Calculated properties

DFT-r2SCAN gives ZnHg2SSe2 (space group Cmc21, #36) a calculated band gap of 0.24 eV.
revTPSS gives HfTa5C3Ge3 (space group P3m1) a density of states within about 0.4 eV of the Fermi level of 0.574 states/eV per atom.
DFT-HSE06 gives Mg8SSe7 (space group P3m1) a calculated band gap of 3.73 eV.
DFT-PBEsol predicts that SnMgO2 (space group P21/m, #11) has a mean electron effective mass of 0.64 m_e.
SevenNet-l3i5 (machine-learned potential) gives Ba2LuRuO6 (space group P4/mmm, #123) a shear modulus (Hill average) of 66.25 GPa, a Young's modulus (Hill average) of 168.8 GPa, an elastic constant C11 of 241.5 GPa, an elastic constant C12 of 80.18 GPa, an elastic constant C13 of 69.76 GPa and an elastic constant C33 of 204.7 GPa.
DFT-HSE06 gives DyCu3B2 (space group P6/mmm, #191) a spin polarisation near the Fermi level of -47.94 % and a largest spin moment on one atom of 4.842 μB.
PET-OMat-S (machine-learned potential) predicts that Pt5Cu2Al7 (space group Cmmm, #65) (ε_biax = -2.4% in the (001) plane, all other strains zero) has an energy relative to the unstrained cell of 18.07 meV/atom and a mean in-plane stress, positive in tension of -8.935 GPa.
DFT-HSE06 gives CoAu3 (space group Pm-3m, #221) (lattice parameters set to CoPt3 values) a calculated band gap of 0.00 eV.
MACE-MPA-0 (machine-learned potential) predicts that ordered CaAuSi0.75Ge0.25 (space group R3, #146) has a lowest optical phonon at the zone centre (negative if imaginary) of 34.28 cm⁻¹.
DFT-PBEsol gives V3CoGaTe8 (space group R3m, #160) a calculated band gap of 0.00 eV.
DFT (LDA) gives HfTa2S2Se4 (space group P3m1, #156) ((0001) biaxial strain, ε = +3%) a density of states within about 0.2 eV of the Fermi level of 0.699 states/eV per atom.
DFT-r2SCAN gives Pb2HfTiO6 (space group P4/mmm) (P4/mmm order with 67% unlike pairs) an energy relative to the Fm-3m order of 11.15 meV/atom.
MS2 gives 1T-HfSe2 (space group P-3m1) a calculated band gap of 0.65 eV. In the lab, HfSe2 (P-3m1) shows a band gap of 1.13 eV (1T octahedral layered).
DFT-HSE06 gives MnCo2Ge (space group Fm-3m) (-1% biaxial strain in the (111) plane) a calculated band gap of 0.00 eV. In experiments on unstrained MnCo2Ge (L21 Heusler, Fm-3m), the band gap is 0 eV (metallic, no gap).
vdW-DF-C09 gives Al4AsSb3 (space group I-42m) an elastic constant C13 of 43.55 GPa, an elastic constant C33 of 85.60 GPa, an elastic constant C44 of 39.86 GPa, a Poisson's ratio (Hill average) of 0.273, a Vickers hardness (empirical estimate) of 4.660 GPa and a longitudinal speed of sound in a polycrystal of 4.925 km/s.
DFT (LDA) gives LiTiRhSn (space group F-43m, #216) a volume of 14.7 Å³/atom.
DFT-PBEsol predicts that CaIrO3 (space group P6322) (at 6 GPa) has a density of states within about 0.2 eV of the Fermi level of 0.516 states/eV per atom.
DFT-HSE06 gives Pt7Ni (space group Fm-3m, #225) (under uniaxial strain of -3% in the [111] direction) (remark: doubtful) a volume of 14.7 Å³/atom.
r²SCAN+SOC gives A15 V3Sn ((111) biaxial strain, ε = -0.5%) (remark: doubtful: the average over energy may be far from the value at the Fermi level itself, and can even change the other way) a density of states within about 0.2 eV of the Fermi level of 1.419 states/eV per atom.
DFT-HSE06 gives Sn2HfGeO6 (space group R3) (on the lattice of Sn2HfSiO6) a calculated smallest direct gap of 3.701 eV.
DFT-PBEsol gives ZrRuOsAl (space group F-43m, #216) (lattice parameters set to ZrRuFeAl values) a bulk modulus of 287 GPa.
DFT-HSE06 predicts that CrPt4Zn (space group P4/mmm, #123) (remark: not the ground state) has a calculated band gap of 0.00 eV.
DFT-r2SCAN predicts that Mg5SSeTe3 (space group R3m) (+1.2% uniaxial strain along [1-100]) has a volume of 29.9 Å³/atom.
rev-vdW-DF2 gives Mo2ReS4Se2 (space group Cm, #8) ((001) biaxial strain, ε = +1.5%) an energy relative to the unstrained cell of 2.092 meV/atom and a mean in-plane stress, positive in tension of 1.213 GPa.
EAM (force field) predicts that Pt3Ni5 (space group P4/mmm, #123) (remark: without LO-TO splitting) has a highest zone-center phonon frequency of 281 cm-1.
DFT-PBEsol gives Nb3Cr5C4 (space group P4mm, #99) (ISPIN = 1) a lattice constant a of 3.054 Å, a lattice constant c of 14.06 Å, a density of 7.430 g/cm³ and a mean distance to the nearest neighbour of 1.986 Å.
r²SCAN+rVV10 predicts that CeNi (space group Cmcm, #63) (under uniaxial strain of +1% in the [010] direction) has a calculated band gap of 0.00 eV. When unstrained CeNi (Cmcm) is measured, the band gap is 0 eV (a metal, no gap).
PET-MAD-S 1.6 (machine-learned potential) predicts that ordered AlP0.4As0.2Sb0.4 (space group R3m, #160) (ordered, space group R3m, 43% unlike pairs) has an energy relative to the R3m order with 29% unlike pairs of 5.487 meV/atom.
PET-MAD-S 1.6 (machine-learned potential) gives antiperovskite Ba3SnO (space group Pm-3m) (+1.5% biaxial strain in the (001) plane) an energy relative to the unstrained cell of 3.613 meV/atom and a mean in-plane stress, positive in tension of 1.164 GPa.
DFT-PBEsol predicts that Mn5Pt4Au (space group P4/mmm) (remark: not the ground state) has a net magnetic moment of 2.09 μB/atom.
PET-MAD-S 1.6 (machine-learned potential) predicts that rock-salt InSe (space group Fm-3m) (at 1.5 GPa) has a shear modulus (Hill average) of 22.81 GPa, a Young's modulus (Hill average) of 60.59 GPa, an elastic constant C11 of 101.2 GPa, an elastic constant C12 of 37.55 GPa, an elastic constant C44 of 18.21 GPa and a Poisson's ratio (Hill average) of 0.328.
DFT-PBEsol gives Al2TaC2 (space group Immm, #71) a formation energy of 0.08 eV/atom.